wadeite-type Rb2SnSi3O9: calculated and measured properties

Volume. Calculations give 14.26 Å³/atom with r2SCAN, 14.38 Å³/atom with HSE06 and 14.07 Å³/atom with r2SCAN+rVV10. Measurements give 13.97 Å³/atom (diffraction).